{"formula": "cooperite (platinum monosulfide)", "case": "ε = -2.25% along [001], all other strain components zero", "xc": "DFT (PBEsol)", "average nearest-neighbour interatomic distance [angstrom]": 2.282, "minimum distance from Pt to its nearest neighbors [angstrom]": 2.282, "longest Pt–X distance (X = first-shell neighbor) [angstrom]": 2.282}
{"formula": "lithium iodide (LiI)", "sg": "Fm-3m", "xc": "DFT-LDA", "polycrystalline Poisson's ratio ν (Hill average)": 0.229, "aggregate compressional wave velocity VP [km s⁻¹]": 3.275, "S-wave velocity of the polycrystalline material [km s⁻¹]": 1.942, "Debye temperature (elastic) [K]": 220.6, "measured": "Poisson's ratio = 0.261 (rock salt, single crystal, 295 K, Hill average of single-crystal constants, ultrasonic pulse), longitudinal speed of sound = 2.85 km/s (298 K), transverse speed of sound = 1.609 km/s (NaCl structure, polycrystal, derived from elastic constants and density, VRH average), Debye temperature = 200.5 K (calorimetric, low-temperature heat capacity)"}
{"formula": "Nb2AsP", "sg": "P-6m2", "xc": "PET-MAD-S 1.6 (machine-learned potential)", "V/N [A^3/atom]": 16.7}
{"formula": "beryllium (Be)", "sg": "P6_3/mmc", "xc": "DFT (r2SCAN)", "remark": "doubtful", "basal-plane ρe-ph at 300 K [μΩ cm]": 2.843, "measured": "resistivity = 3.21 μΩ cm (in the basal plane, 293 K, critical evaluation of published data)"}
{"formula": "Y-Ag-Sn compound YAgSn", "sg": "P6_3mc", "xc": "DFT (PBEsol)", "remark": "doubtful", "bulk resistivity at room temperature [μΩ cm]": 27.0}
{"formula": "2H-SiC", "sg": "P63mc", "case": "+1.6% biaxial strain in the (11-20) plane", "xc": "r²SCAN+D4", "V/N [A^3/atom]": 10.5, "measured": "unstrained SiC (P63mc): volume = 10.34 Å³/atom (diffraction)"}
{"formula": "Cu-Ir compound CuIr3", "sg": "Pm-3m", "xc": "DFT (r2SCAN)", "heat of formation [eV atom⁻¹]": 0.21}
{"formula": "BeLiPS4", "sg": "I-4", "xc": "PET-OMat-S (machine-learned potential)", "lowest zone-center optical phonon frequency (negative if imaginary) [cm⁻¹]": 110.8, "κl,avg (300 K) [W/(m K)]": 7.129, "300 K lattice thermal conductivity (LTC) transverse to the c axis [W/(m K)]": 7.043, "lattice thermal conductivity κL along c at 300 K [W/(m K)]": 7.300, "lattice thermal conductivity (κxx + κyy + κzz)/3 at 300 K with one isotope per element [W/(m K)]": 7.182}